Relaxed structures from a DFT study of B on Se's site in ZnSe (F-43m)

They can include metastable forms, forms that only their symmetry keeps from distorting, and reference structures, such as a clean host or a free molecule. Many lattices were held, and may come from another functional.

A supercell with the defect (1 B, 31 Se and 32 Zn atoms, charge -1, net moment 2 μB), relaxed in r2SCAN:
64
Lattice="0 11.3337 0 -11.3337 0 0 0 0 11.3337" pbc="T T T"
Zn -11.03 0.307 0.013
Zn -8.797 2.54 0.013
Zn -2.787 2.844 0.033
Zn -5.708 5.629 0.036
Zn -0.007 5.621 0.033
Zn -8.493 8.549 0.032
Zn -2.791 8.545 0.036
Zn -5.715 11.329 0.033
Se -1.318 10.019 1.349
B -9.914 1.423 1.414
Se -4.251 1.42 1.416
Se -7.181 4.156 1.351
Se -9.916 7.085 1.417
Se -4.25 7.087 1.416
Se -1.319 4.154 1.486
Se -7.183 10.017 1.486
Zn -8.804 0.308 2.821
Zn -11.03 2.532 2.821
Zn -5.712 2.842 2.804
Zn -8.494 5.623 2.804
Zn -2.793 5.63 2.798
Zn -5.706 8.543 2.798
Zn -0.005 8.549 2.8
Zn -2.788 11.331 2.8
Se -4.261 4.25 4.222
Se -7.087 7.076 4.222
Se -1.414 7.098 4.221
Se -4.239 9.923 4.221
Se -7.1 1.43 4.259
Se -1.403 1.41 4.258
Se -9.908 4.237 4.259
Se -9.926 9.935 4.258
Zn -5.664 0.003 5.639
Zn -2.839 2.834 5.642
Zn 0 5.673 5.639
Zn -8.503 8.499 5.642
Zn -2.839 8.498 5.65
Zn -8.482 2.856 5.692
Zn -5.665 5.671 5.65
Zn -0.023 11.315 5.688
Se -9.919 1.418 7.085
Se -4.25 1.418 7.083
Se -7.065 4.271 7.109
Se -1.436 4.272 7.06
Se -9.918 7.086 7.083
Se -4.251 7.085 7.084
Se -7.064 9.9 7.06
Se -1.437 9.899 7.107
Zn -2.837 0.004 8.526
Zn -5.661 2.833 8.526
Zn -0.022 2.856 8.48
Zn -8.502 5.675 8.526
Zn -2.836 5.674 8.519
Zn -11.332 8.498 8.526
Zn -5.662 8.5 8.518
Zn -8.481 11.315 8.48
Se -7.098 1.41 9.909
Se -1.402 1.429 9.91
Se -9.926 4.239 9.908
Se -4.24 4.25 9.946
Se -7.086 7.097 9.946
Se -1.413 7.075 9.947
Se -9.908 9.934 9.91
Se -4.261 9.924 9.947

A supercell with the defect (1 B, 107 Se and 108 Zn atoms, charge -1, net moment 2 μB), relaxed in r2SCAN:
216
Lattice="0 17.0006 0 -17.0006 0 0 0 0 17.0006" pbc="T T T"
Zn -5.65 0.008 0.007
Zn -16.693 0.309 0.013
Zn -14.478 2.523 0.011
Zn -8.514 2.824 0.008
Zn -2.768 2.841 0.024
Zn -11.406 5.595 0.029
Zn -0.006 5.605 0.023
Zn -5.654 5.657 0.005
Zn -14.177 8.487 0.008
Zn -8.513 8.488 0.011
Zn -2.824 8.489 0.006
Zn -11.346 11.349 0.005
Zn -5.653 11.349 0.009
Zn -16.993 11.351 0.007
Zn -14.161 14.234 0.024
Zn -8.512 14.178 0.006
Zn -2.762 14.24 0.031
Zn -11.397 16.995 0.024
B -15.581 1.421 1.42
Se -9.94 1.419 1.418
Se -4.225 1.416 1.417
Se -12.863 4.138 1.354
Se -7.082 4.244 1.416
Se -15.583 7.061 1.418
Se -9.946 7.055 1.404
Se -4.221 7.055 1.426
Se -12.758 9.919 1.416
Se -7.083 9.919 1.416
Se -1.41 9.919 1.416
Se -15.586 12.777 1.416
Se -9.947 12.781 1.426
Se -4.22 12.782 1.404
Se -7.082 15.591 1.416
Se -1.303 15.699 1.353
Se -1.304 4.139 1.483
Se -12.863 15.698 1.483
Zn -8.513 0.01 2.824
Zn -14.481 0.31 2.828
Zn -16.695 2.522 2.827
Zn -11.397 2.843 2.814
Zn -5.651 2.824 2.824
Zn -14.159 5.605 2.813
Zn -2.764 5.598 2.804
Zn -8.512 5.658 2.825
Zn -16.992 8.488 2.824
Zn -11.343 8.49 2.825
Zn -5.653 8.488 2.821
Zn -8.514 11.349 2.821
Zn -2.825 11.348 2.826
Zn -14.178 11.351 2.823
Zn -11.404 14.238 2.804
Zn -5.654 14.177 2.826
Zn -0.007 14.233 2.814
Zn -2.769 16.994 2.814
Se -7.082 1.418 4.242
Se -9.935 4.242 4.233
Se -4.239 4.247 4.242
Se -12.759 7.066 4.232
Se -7.085 7.081 4.237
Se -1.412 7.074 4.242
Se -15.584 9.919 4.242
Se -9.921 9.916 4.237
Se -4.246 9.92 4.238
Se -12.755 12.763 4.242
Se -7.081 12.756 4.238
Se -1.409 12.773 4.232
Se -9.928 15.59 4.241
Se -4.229 15.593 4.232
Se -12.774 1.425 4.264
Se -1.396 1.411 4.268
Se -15.577 4.228 4.264
Se -15.591 15.607 4.268
Zn -5.653 0 5.649
Zn -14.168 8.49 5.65
Zn -11.339 11.341 5.65
Zn 0 11.348 5.648
Zn -11.353 0.005 5.652
Zn -8.511 2.833 5.65
Zn -2.817 2.83 5.655
Zn -14.147 2.854 5.689
Zn -16.997 5.648 5.652
Zn -11.334 5.668 5.656
Zn -5.661 5.663 5.65
Zn -8.5 8.501 5.653
Zn -2.828 8.496 5.651
Zn -5.668 11.334 5.655
Zn -14.172 14.185 5.655
Zn -8.506 14.174 5.651
Zn -2.834 14.168 5.659
Zn -0.021 16.981 5.691
Se -15.584 1.418 7.092
Se -9.918 1.415 7.077
Se -4.25 1.42 7.078
Se -12.734 4.267 7.106
Se -7.088 4.252 7.07
Se -1.418 4.253 7.088
Se -15.586 7.083 7.077
Se -9.915 7.087 7.077
Se -4.252 7.087 7.075
Se -12.75 9.914 7.07
Se -7.085 9.917 7.077
Se -1.415 9.922 7.07
Se -9.915 12.75 7.074
Se -4.253 12.748 7.078
Se -15.582 12.751 7.078
Se -12.749 15.583 7.088
Se -7.08 15.586 7.07
Se -1.433 15.568 7.109
Zn -14.17 0.002 8.5
Zn -8.497 0.001 8.492
Zn -2.847 0 8.505
Zn -11.324 2.833 8.504
Zn -5.674 2.833 8.491
Zn 0.001 2.832 8.5
Zn -14.168 5.678 8.504
Zn -8.499 5.668 8.494
Zn -2.835 5.671 8.497
Zn -11.334 8.503 8.495
Zn -5.668 8.5 8.496
Zn 0 8.504 8.492
Zn -14.169 11.328 8.491
Zn -8.502 11.334 8.496
Zn -2.834 11.33 8.494
Zn -11.331 14.166 8.497
Zn -5.671 14.168 8.495
Zn 0 14.154 8.505
Se -12.745 1.417 9.916
Se -7.084 1.418 9.918
Se -1.423 1.417 9.916
Se -15.584 4.257 9.916
Se -9.907 4.254 9.923
Se -4.261 4.255 9.91
Se -12.748 7.094 9.923
Se -7.084 7.085 9.918
Se -1.42 7.094 9.912
Se -15.584 9.917 9.918
Se -9.916 9.918 9.918
Se -4.252 9.917 9.917
Se -12.747 12.741 9.91
Se -7.085 12.75 9.917
Se -1.42 12.74 9.923
Se -15.584 15.578 9.915
Se -9.907 15.581 9.912
Se -4.262 15.581 9.923
Zn -16.999 0.003 11.331
Zn -11.325 0.001 11.328
Zn -5.673 0.001 11.345
Zn -14.169 2.832 11.332
Zn -8.497 2.833 11.345
Zn -2.844 2.834 11.327
Zn -11.333 5.669 11.336
Zn -5.67 5.667 11.341
Zn 0 5.677 11.328
Zn -14.169 8.505 11.345
Zn -8.502 8.5 11.339
Zn -2.834 8.503 11.341
Zn -11.334 11.332 11.341
Zn -5.667 11.334 11.337
Zn 0 11.329 11.345
Zn -14.167 14.157 11.327
Zn -8.499 14.168 11.341
Zn -2.835 14.167 11.336
Se -15.584 1.418 12.741
Se -12.75 4.252 12.745
Se -1.432 4.265 12.726
Se -12.737 15.57 12.727
Se -1.417 15.584 12.744
Se -9.919 1.418 12.755
Se -4.248 1.416 12.755
Se -7.08 4.25 12.764
Se -15.583 7.082 12.756
Se -9.916 7.085 12.759
Se -4.252 7.086 12.757
Se -12.752 9.922 12.765
Se -7.084 9.918 12.757
Se -1.417 9.914 12.764
Se -9.916 12.75 12.757
Se -15.586 12.754 12.755
Se -4.252 12.75 12.757
Se -7.088 15.585 12.764
Zn -0.017 2.854 14.146
Zn -14.147 16.986 14.146
Zn -8.513 0.001 14.184
Zn -2.813 0.007 14.18
Zn -11.353 2.828 14.18
Zn -5.655 2.832 14.184
Zn -14.174 5.648 14.18
Zn -8.507 5.662 14.183
Zn -2.832 5.665 14.177
Zn -11.34 8.494 14.183
Zn -5.668 8.501 14.179
Zn 0 8.489 14.184
Zn -14.169 11.347 14.184
Zn -8.501 11.334 14.179
Zn -2.829 11.342 14.183
Zn -16.995 14.189 14.18
Zn -11.336 14.17 14.177
Zn -5.659 14.173 14.183
Se -12.772 1.412 15.571
Se -7.083 1.417 15.591
Se -1.392 1.426 15.571
Se -15.59 4.229 15.571
Se -9.929 4.245 15.591
Se -4.229 4.24 15.601
Se -12.757 7.072 15.591
Se -7.081 7.08 15.595
Se -1.407 7.064 15.602
Se -15.585 9.919 15.591
Se -9.922 9.92 15.595
Se -4.246 9.916 15.594
Se -12.762 12.773 15.601
Se -7.085 12.756 15.594
Se -1.412 12.765 15.59
Se -15.576 15.61 15.571
Se -9.938 15.595 15.602
Se -4.236 15.59 15.59

A supercell with the defect (1 B, 31 Se and 32 Zn atoms, charge -1, net moment 2 μB), relaxed in HSE06 with r2SCAN's correction to the forces for the k-mesh:
64
Lattice="0 11.401 0 -11.401 0 0 0 0 11.401" pbc="T T T"
Zn -8.846 2.559 0.005
Zn -2.804 2.858 0.034
Zn -5.741 5.664 0.034
Zn -0.01 5.657 0.034
Zn -8.546 8.601 0.033
Zn -2.812 8.592 0.037
Zn -5.748 11.395 0.034
B -9.981 1.425 1.423
Se -4.274 1.429 1.424
Se -7.22 4.185 1.356
Se -9.976 7.131 1.424
Se -4.275 7.129 1.424
Se -1.329 10.076 1.357
Se -1.327 4.183 1.492
Se -7.222 10.078 1.491
Zn -11.106 2.561 2.849
Zn -5.748 2.86 2.819
Zn -8.545 5.657 2.819
Zn -2.812 5.662 2.816
Zn -5.743 8.593 2.815
Zn -0.01 8.599 2.819
Zn -2.806 11.395 2.819
Zn -8.845 0.3 2.85
Se -4.285 4.276 4.246
Se -7.128 7.12 4.246
Se -1.422 7.14 4.246
Se -4.265 9.983 4.246
Se -7.137 1.443 4.286
Se -1.411 1.417 4.284
Se -9.962 4.268 4.286
Se -9.988 9.994 4.285
Zn -5.697 0.003 5.676
Zn -8.531 2.874 5.726
Zn -2.855 2.851 5.676
Zn -5.699 5.706 5.683
Zn 0 5.707 5.677
Zn -8.554 8.549 5.676
Zn -2.857 8.548 5.684
Zn -0.024 11.381 5.726
Se -9.976 1.429 7.125
Se -4.275 1.429 7.124
Se -7.105 4.3 7.15
Se -1.445 4.3 7.1
Se -9.975 7.129 7.124
Se -4.275 7.129 7.124
Se -7.105 9.961 7.1
Se -1.446 9.959 7.148
Zn -0.024 2.873 8.528
Zn -8.532 11.381 8.529
Zn -2.859 0.003 8.575
Zn -5.698 2.85 8.577
Zn -8.555 5.707 8.577
Zn -2.857 5.706 8.57
Zn -5.699 8.548 8.569
Zn -0.001 8.546 8.575
Se -7.138 1.416 9.964
Se -1.414 1.44 9.962
Se -9.989 4.266 9.964
Se -4.264 4.275 10.003
Se -7.129 7.141 10.003
Se -1.422 7.119 10.003
Se -9.965 9.991 9.961
Se -4.286 9.982 10.003
Zn -11.106 0.298 11.398

A supercell with the defect (1 B, 31 Se and 32 Zn atoms, charge -1, net moment 2 μB), relaxed in PBEsol with r2SCAN's correction to the forces for the k-mesh:
64
Lattice="0 11.2805 0 -11.2805 0 0 0 0 11.2805" pbc="T T T"
Zn -10.984 0.297 0.033
Zn -8.76 2.521 0.033
Zn -2.774 2.824 0.032
Zn -5.682 5.599 0.037
Zn -0.007 5.591 0.032
Zn -8.456 8.506 0.032
Zn -2.781 8.499 0.037
Zn -5.689 11.273 0.032
Se -7.151 4.13 1.338
Se -1.307 9.974 1.338
B -9.869 1.411 1.409
Se -4.229 1.411 1.409
Se -9.869 7.052 1.409
Se -4.229 7.052 1.409
Se -1.307 4.13 1.48
Se -7.151 9.974 1.48
Zn -8.76 0.297 2.79
Zn -10.984 2.521 2.79
Zn -5.689 2.824 2.791
Zn -8.456 5.591 2.791
Zn -2.781 5.599 2.786
Zn -5.682 8.499 2.786
Zn -0.007 8.506 2.791
Zn -2.774 11.273 2.791
Se -7.067 1.416 4.232
Se -1.39 1.407 4.232
Se -9.864 4.213 4.232
Se -4.239 4.228 4.199
Se -7.053 7.041 4.199
Se -1.405 7.062 4.199
Se -9.874 9.89 4.232
Se -4.218 9.876 4.199
Zn -5.638 0.001 5.616
Zn -2.825 2.817 5.616
Zn -5.638 5.642 5.624
Zn 0.001 5.642 5.616
Zn -8.464 8.456 5.616
Zn -2.825 8.456 5.624
Zn -8.443 2.838 5.66
Zn -0.02 11.26 5.66
Se -9.869 1.411 7.049
Se -4.229 1.411 7.049
Se -1.427 4.25 7.027
Se -9.869 7.052 7.049
Se -4.229 7.052 7.049
Se -7.031 9.854 7.027
Se -7.031 4.25 7.071
Se -1.427 9.854 7.071
Zn -0.02 2.838 8.444
Zn -8.443 11.26 8.444
Zn -2.825 0.001 8.487
Zn -5.638 2.817 8.487
Zn -8.464 5.642 8.487
Zn -2.825 5.642 8.48
Zn -5.638 8.456 8.48
Zn 0.001 8.456 8.487
Se -7.067 1.407 9.866
Se -1.39 1.416 9.866
Se -9.874 4.213 9.866
Se -4.218 4.228 9.899
Se -1.405 7.041 9.899
Se -7.053 7.062 9.899
Se -9.864 9.89 9.866
Se -4.239 9.876 9.899
